According to MGGAC, In₄GeS₃ (I4/mmm, No. 139) has a near-Fermi-level density of states (DOS, window half-width ≈ 0.2 eV) of 0.260 states/eV per atom. According to r²SCAN, BaPbZr₂O₆ (Amm2, No. 38) has a hole effective mass (harmonic mean over directions) of 0.853 m_0. According to MS-B86bl, Y₂AsBi (P4/mmm, No. 123) (in the unit cell of Y₂AsSb) has a near-Fermi-level density of states (DOS, window half-width ≈ 0.2 eV) of 0.104 states/eV per atom. At the GGA-PBEsol level, Ta₃TiW₂C₃ (P3m1, No. 156) shows a near-Fermi-level density of states (DOS, window half-width ≈ 0.2 eV) of 0.485 states/eV per atom. According to MN15-L, Au₉In₃Bi₂Sb (R3, No. 146) (external pressure of 8 GPa) has a near-Fermi-level density of states (DOS, window half-width ≈ 0.4 eV) of 0.313 states/eV per atom. According to HSE, CsInMo₂O₈ (P3̄m1, No. 164) (-1.2% [112̄0] uniaxial strain) has a lattice parameter along the a axis of 5.883 angstrom, a c-axis length of 8.329 angstrom, a ρ_calc of 3.808 g/cm3, a mean distance to the closest neighbouring atom of 1.907 angstrom, a smallest first-neighbour distance of cesium of 3.313 angstrom and a longest center-to-vertex distance in the Cs coordination polyhedron of 3.475 angstrom. According to DD-RSH-CAM, Al5InP2As4 (P3m1) has an onset energy of strong light absorption (abs. coeff. 10/μm) of 3.213 eV, an optical reflectance for 589 nm light of 27.38 %, a refractive index at 589 nm of 3.195, a k at 589 nm of 0.032, a refractive index at 193 nm of 1.650 and a k at 193 nm of 2.947. According to HSE06+D3(BJ), C28H16S2 (P21/c) has a volume of 9.9 Å³ per atom. Experiment gives it a volume of 10.14 Å³/atom (113 K, diffraction).